Computed values

* LiAg₃TiSe₄ [P-43m, cubic]: PBEsol static dielectric constant ε0 11.4
* FrNa₂TaO₄ [I-42m, tetragonal]: r2SCAN (remark: doubtful) harmonic average of the effective mass of holes over crystal directions 1.799 m0
* MgSnO₂ [I4mm, tetragonal]: B3LYP calculated minimum direct band gap 3.563 eV
* monoclinic GaTe [C2/m, monoclinic]: HSE06+D3(BJ) calculated energy gap 1.67 eV [measured: band gap = 1.8 eV (layered, 0 K)]
* RuRh₄Al₅ [P4/m, tetragonal]: r2SCAN ρph(300 K) in the ab plane 2.951 micro-ohm cm, phonon-limited resistivity along the c axis at 300 K 3.421 micro-ohm cm, electron-phonon coupling constant λ 0.054, 300 K electron mean free path 78.99 nm
* In₄AlAs₅ [I-4m2, tetragonal]: PET-OMat-S (machine-learned potential) bulk modulus 52 GPa
* Lu₃NbN₄ [Cmmm, orthorhombic]: r2SCAN calculated energy gap 0.00 eV
* Sn₂GeSiO₈ [C2/m, monoclinic]: r2SCAN volume per atom 10.3 Å^3/atom
* Zr₂TaNbGe₂ [Immm, orthorhombic]: r2SCAN N(E) within ~0.4 eV of EF 0.483 states/eV per atom
* BeSe [P4/nmm]: LDA calculated minimum direct band gap 4.039 eV [measured: BeSe (zincblende, F-43m): smallest direct gap = 5.5 eV (direct gap at zone centre)]
* SnHfSiGeO₇ [P1, triclinic]: PBEsol volume per atom 13.1 Å^3/atom
* BaAl₂O₄ [P6₃22, hexagonal], +1.5% [0001] uniaxial strain: PBEsol volume per atom 14.9 Å^3/atom [measured: unstrained BaAl2O4 (P6322): volume = 14.88 Å³/atom (diffraction)]
* Nb₇Mo [I4/mmm, tetragonal]: PET-MAD-S 1.6 (machine-learned potential) E_form -0.02 eV atom⁻¹
* Li₃PSe₄ [Pmn2₁, orthorhombic], at a pressure of 6 GPa: PBEsol static dielectric constant ε0 9.6
* Zr4RuPd [P4/mmm]: WC E_form -0.47 eV atom⁻¹
* Ti₂TaCu [P4/mmm, tetragonal]: PBEsol softest optical mode frequency at q = 0 (negative if unstable) 134.4 1/cm
* Ir₄Bi₄TeSe₃ [R3, rhombohedral]: PBEsol elastic stiffness coefficient c13 88.57 GPa, elastic stiffness coefficient c33 206.4 GPa, elastic stiffness coefficient c44 80.26 GPa, Poisson's ratio (Voigt–Reuss–Hill average) 0.270, longitudinal wave velocity of the polycrystalline aggregate 4.226 km/s, polycrystalline transverse sound velocity 2.372 km/s
* Cs₂RbInF₄ [P2/m, monoclinic]: PBEsol+D3(BJ) (remark: doubtful) harmonic average of the effective mass of holes over crystal directions 1.408 m0
* Hf₂ZrTiN₂ [Amm2, orthorhombic]: PBEsol+DMFT largest paramagnetic-state d-shell local moment at long times 0.078 μB, maximum equal-time d-shell moment 1.492 μB, m*/m_band 1.051
* MgCdZnO3 [P-3m1], -2% uniaxial strain along [0001]: PBEsol (remark: without LO-TO splitting) maximum zone-center phonon frequency (no LO-TO splitting) 589 1/cm
* MgSe2 [R-3m], +2.4% biaxial strain in the (0001) plane: HSE06 (0001) out-of-plane strain -0.937 %
* Mg₂CdO₃ [C2/c, monoclinic]: r2SCAN E_form -2.32 eV atom⁻¹
* Hf₃CN₂ [Immm, orthorhombic]: PBEsol bulk modulus 272 GPa
* Sr₂Pb [Fm-3m, cubic]: PBEsol me* 0.10 m0
* Ti₂Co₂NiAl [P2/m, monoclinic]: SevenNet-l3i5 (machine-learned potential) (remark: doubtful: it relaxed to a cell whose proportions differ from the given one's by over 8%) volume per atom 12.7 Å^3/atom
* Hf2TaC2N [I4mm]: r2SCAN E_form -1.28 eV atom⁻¹
* BaPO₃ [C2/m, monoclinic]: r2SCAN (remark: without LO-TO splitting) maximum zone-center phonon frequency (no LO-TO splitting) 774 1/cm
* YCuMg₅ [P4/mmm, tetragonal]: HSE06 softest optical mode frequency at q = 0 (negative if unstable) 104.7 1/cm
* K3NaCl4 [Cmmm]: r2SCAN+D4 static dielectric constant ε0 5.5
* HfZr5In3N3 [Cm]: PET-OMat-S (machine-learned potential) bulk modulus 128 GPa
* YAl [Pm-3m]: PBEsol N(E) within ~0.2 eV of EF 0.348 states/eV per atom, average band velocity magnitude at EF 5.471 10⁵ m/s
* Zr₃TaC₂N₂ [R-3m, rhombohedral]: SCAN+rVV10 volume per atom 11.9 Å^3/atom